{"compound": "4H-SnS2", "system": "2D form, 3L", "method": "PBE+D3(BJ)", "IP [eV]": 6.65, "lab value": "SnS2 (P-3m1): ionisation energy = 6.54 eV"}
{"compound": "magnesium zinc cadmium oxide (MgZnCd2O4)", "space_group": "Pm", "method": "WC", "cell volume per atom [Å³ per atom]": 14.0}
{"compound": "BeCo2Si", "space_group": "Fm-3m", "system": "(110) surface, 3.8 Å film", "method": "GGA-PBEsol", "γ_surf [J m-2]": 2.79}
{"compound": "Zr3Ge3N8", "space_group": "R-3m", "system": "neutral zirconium vacancy (4-fold site), 28-atom supercell, referenced to the pure elements", "method": "GGA-PBE", "remark": "doubtful: it includes the strain energy of another functional's geometry", "energy of formation [eV]": 10.46}
{"compound": "gallium aluminum antimonide (GaAlSb2)", "space_group": "P3m1", "system": "neutral antimony vacancy (next to 1 Al and 3 Ga), 36-atom supercell, referenced to the pure elements", "method": "MACE-MPA-0 (machine-learned potential)", "energy of formation [eV]": 2.74}
{"compound": "Re2S3Se", "space_group": "Pm", "system": "Bi substituting for Se, 1 in 4", "method": "revTPSS", "remark": "doubtful: it includes the strain energy of another functional's geometry", "substitution energy E_sub [eV]": 0.61}
{"compound": "intermetallic InBi(110) slab", "space_group": "F-43m", "system": "4.7-Å-thick slab", "method": "DFT-LDA", "γ_surf [J m-2]": 0.36}
{"compound": "Na3MnCAsO7", "space_group": "P2_1/m", "method": "GGA-PBEsol", "enthalpy of formation [eV/atom]": -1.63}
{"compound": "Ga5As4Sb", "space_group": "Imm2", "method": "GGA-PBE", "remark": "doubtful: it includes the strain energy of another functional's geometry", "enthalpy of formation [eV/atom]": -0.30}
{"compound": "BiP", "space_group": "R3m", "method": "PET-OMAD-S (machine-learned potential)", "enthalpy of formation [eV/atom]": 0.06}
{"compound": "cubic Laves phase MgZn2", "system": "neutral magnesium vacancy, 24-atom host supercell, Mg-rich regime", "method": "PET-OMAD-S (machine-learned potential)", "energy of formation [eV]": 1.06}
{"compound": "rhombohedral Bi(0001) slab", "space_group": "R-3m", "system": "3.9-Å-thick slab", "method": "revPBE", "IP [eV]": 4.55}
{"compound": "Sn3GeO8", "space_group": "Immm", "system": "neutral tin vacancy (site 2 of 2), supercell of 24 atoms", "method": "r²SCAN", "total spin magnetic moment of the cell [μ_B]": 4, "highest spin moment of any atom [μ_B]": 0.566}
{"compound": "Si2GeC", "space_group": "P-4m2", "method": "GGA-PBEsol", "cell volume per atom [Å³ per atom]": 14.9}
{"compound": "Be3Ni", "space_group": "I4/mmm", "system": "(100) surface, 7.8 Å film", "method": "r²SCAN", "theoretical energy gap [eV]": 0.00}
{"compound": "β-Si3N4", "system": "cerium-on-silicon substitution, 1 out of 12", "method": "HSE", "theoretical widest band gap in the vicinity of the Fermi level [eV]": 2.835, "theoretical gap between the highest occupied and lowest unoccupied levels [eV]": 2.835, "lab value": "undoped Si3N4 (Fd-3m): band gap = 4.85 eV (powder, soft X-ray emission and absorption)"}